Computed values

| compound | symmetry | case | measured | functional | theoretical electronic band gap [eV] |
|---|---|---|---|---|---|
| RbCdBrCl2 | Cmmm | - | - | HSE06 | 2.88 |
| RbPdCrF6 | F-43m, No. 216 | - | - | HSE06 | 3.50 |
| Cs2Sn2O3 | I213 | - | - | PBE | 1.51 |
| Ca2Ir2Ge | C2/c, No. 15 | no spin | - | r2SCAN | 0.00 |
| BaTa2O6 | Fm-3m, No. 225 | - | BaTa2O6 (orthorhombic): band gap = 4.1 eV | HSE06 | 3.43 |
| LiRh2Tl | Fm-3m, No. 225 | - | - | r2SCAN | 0.00 |
| K3Bi2Br9 | P321 | - | - | HSE06 | 3.48 |
| Li4Ag2Ga | C2, No. 5 | - | - | r2SCAN+rVV10 | 0.00 |
| Cs2OsO4Cl2 | C2 | - | - | HSE06 | 1.73 |
| CsMgBr3 | P63/mmc | - | - | HSE06 | 5.47 |
| Li2BaAs2 | Immm, No. 71 | - | - | HSEsol | 0.00 |
| K2RhF6 | P-3m1 | - | - | HSE06 | 2.25 |
| NbTe2Br6 | P-1, No. 2 | - | - | HSE06 | 1.40 |
| β-InSe | P63/mmc | - | band gap = 1.34 eV (single crystal, 17 K, optical absorption edge) | HSE06 | 1.08 |
| BaAlBO4 | P31c, No. 159 | - | - | DD-r2SCANH with spin-orbit coupling | 7.82 |
| SrCa2H4Te | P4mm, No. 99 | - | - | HSE06 | 1.50 |
| NaRhS2 | R-3m | - | - | HSE06 | 2.10 |
| phenakite-type Li2BeF4 | - | - | - | r2SCAN0 | 11.34 |
| Ba2Pd3O4Br2 | I4/mmm, No. 139 | - | - | HSE06 | 0.25 |
| Pt2SeBr2 | I-4m2 | - | - | HSE06 | 1.92 |
| SrCaOs4As4 | P4/mmm, No. 123 | no spin | - | r2SCAN | 0.00 |
| CoMn3O4 | Pm, No. 6 | - | - | HSE06 | 1.59 |
| Be(NH2)Br | P222_1, No. 17 | - | - | HSE06 | 6.14 |
| Bi5Br9F6 | P3, No. 143 | - | - | PBE | 2.46 |
| CuGa2I7 | P1, No. 1 | - | - | r2SCAN+rVV10 | 2.05 |
| Cs8WMo3O16 | Pm | - | - | HSE06 | 6.33 |
| Bi2Sb2Te3Se3 | R-3m, No. 166 | - | - | HSE06 | 0.00 |
| BeCO3 | P2_13, No. 198 | - | - | r2SCAN | 6.70 |
| Rb2NaAu3As2 | R-3m | - | - | HSE06 | 1.28 |
| CoThN | Cmcm, No. 63 | - | - | r2SCAN | 0.00 |
| Rb2PbO3 | Cmcm, No. 63 | - | - | PBE | 1.23 |
| K2VAsO5 | Pm, No. 6 | start: r²SCAN | - | GW (G0W0@r2SCAN) | 3.46 |